{"formula": "Ag₂ZnSiTe₄", "sg": "#82", "xc": "vdW-DF-C09", "atomic volume [A^3/atom]": 29}
{"formula": "Na3AuS2", "sg": "R32", "observed": "Na3AuS2 (R-3c): volume = 23.31 Å³/atom (diffraction)", "xc": "PBEsol", "atomic volume [A^3/atom]": 29}
{"formula": "Li₄SiGeS₆", "sg": "#8", "case": "under biaxial strain of +1.5% in the (001) plane", "xc": "SOGGA", "atomic volume [A^3/atom]": 20}
{"formula": "Sr2WTiO6", "sg": "C2/m", "xc": "SevenNet-l3i5 (machine-learned potential)", "atomic volume [A^3/atom]": 13}
{"formula": "Mn₃Pd₄In", "sg": "#139", "case": "P = 4 GPa", "xc": "PBEsol", "remark": "not the ground state", "atomic volume [A^3/atom]": 15}
{"formula": "CeYAu4In2", "sg": "P4/mmm", "xc": "PBEsol", "atomic volume [A^3/atom]": 21}
{"formula": "ScAsS2", "sg": "C2/c", "xc": "PBEsol", "atomic volume [A^3/atom]": 21}
{"formula": "Ga₈Se₅S₃", "sg": "#156", "case": "under biaxial strain of -1% in the (0001) plane", "xc": "r²SCAN+D3(BJ)", "atomic volume [A^3/atom]": 23}
{"formula": "ZrSn₄S₇Se₃", "sg": "#156", "xc": "rev-vdW-DF2", "atomic volume [A^3/atom]": 24}
{"formula": "alpha-B", "sg": "R-3m", "case": "+0.8% biaxial strain in the (11-20) plane", "observed": "unstrained B (R-3m): volume = 7.32 Å³/atom (diffraction)", "xc": "PET-OMAD-S (machine-learned potential)", "atomic volume [A^3/atom]": 7}
{"formula": "Zr₂CrWTa₄C₈", "sg": "#2", "case": "under biaxial strain of +1.5% in the (001) plane", "xc": "PBEsol", "atomic volume [A^3/atom]": 11}
{"formula": "VMoGe3As", "sg": "Cm", "xc": "r²SCAN", "atomic volume [A^3/atom]": 15}
{"formula": "Mg2Al2ZnS6", "sg": "C2/m", "xc": "PET-OMat-S (machine-learned potential)", "atomic volume [A^3/atom]": 18}
{"formula": "Sr2PtAuGa12", "sg": "I4/mmm", "case": "+1% biaxial strain in the (100) plane", "xc": "r²SCAN", "atomic volume [A^3/atom]": 20}
{"formula": "C₄H₅N₃O₂", "sg": "#1", "case": "P = 6 GPa", "observed": "C4H5N3O2 (P1) at ambient pressure: volume = 9.69 Å³/atom (105 K, diffraction)", "xc": "r²SCAN+D3(BJ)-ATM", "atomic volume [A^3/atom]": 8}
{"formula": "BaLaTi2N5", "sg": "P4/mmm", "case": "+0.5% uniaxial strain along [001]", "xc": "PBEsol", "atomic volume [A^3/atom]": 14}